Simulation summary

Experiment gives ScIr (Pm-3m) a formation enthalpy of -179.4 kJ/mol (powder, direct synthesis calorimetry). B2 ScIr was studied in HSE06 (remark: doubtful: it includes the strain energy of another functional's geometry), where its heat of formation equals -1.2 eV per atom.
Within HSE06, trigonal C5 Si3 Ti1 W1 [P3m1] (remark: doubtful: the cell's symmetry or starting geometry may have kept it from a lower structure) is found to have an average DOS within approximately ±0.4 eV of the Fermi level of 0.223 states/eV per atom.
A neutral S vacancy (site 3 of 4) in SrAs2S4 [P1] (35-atom cell) was studied in GGA-PBEsol, where its calculated widest gap in the density of states around E_F equals 1.199 eV and its calculated gap between the highest occupied and lowest unoccupied levels equals 1.199 eV.
Within GGA-PBEsol, hexagonal Ce-Sn compound CeSn [P6₃/mmc] is found to have an average DOS within approximately ±0.2 eV of the Fermi level of 3.667 states/eV per atom and a mean magnitude of the group velocity on the Fermi surface of 0.636 10⁵ m/s.
Within LDA, neutral Vac_{Si} (site 1 of 4) in monoclinic ordered Sr₁.₂₅Ca₀.₇₅Si [Pm] (pure-element reservoirs, 24-atom supercell) (remark: doubtful: it includes the strain energy of another functional's geometry) is found to have a defect formation enthalpy ΔH_f of 2.7 eV.
Nb substituting for Zr (4-fold site) in Zr3Ge2 [P4/mbm] (1 in 18) was studied in optB88-vdW (remark: doubtful: it includes the strain energy of another functional's geometry), where its substitutional energy equals 0.5 eV.
Within PET-OMat-S (machine-learned potential), neutral Cuᵢ in trigonal Br6 Ge1 Sb1 Tl1 [P312] (pure-element reservoirs, 27-atom supercell) is found to have a defect formation enthalpy ΔH_f of 1.7 eV.
Within HSE06, the (010) facet of orthorhombic Se1 Sr3 Te2 [Immm] (13.0 Å thick film) is found to have an ionization potential of 4.9 eV.
The (110) surface of AgZnTe2 [I-42d] (4.4 Å film) was studied in PET-OMat-S (machine-learned potential), where its surface energy σ equals 0.2 J/m².
Ge_{Si} in cubic lanthanum rhodium silicide LaRhSi [P2₁3] (sublattice concentration 1/8) was studied in HSEsol, where its average DOS within approximately ±0.4 eV of the Fermi level equals 0.312 states/eV per atom.
The (001) facet of orthorhombic hafnium molybdenum germanide HfMoGe [Pnma] (8.3 Å thick film) was studied in BEEF-vdW (remark: doubtful: it includes the strain energy of another functional's geometry), where its surface energy σ equals 2.2 J/m².
The (110) facet of monoclinic Cd2 Rb2 S1 Se2 [C2/m] (4.1 Å thick film) was studied in HISS, where its ionization potential equals 5.1 eV.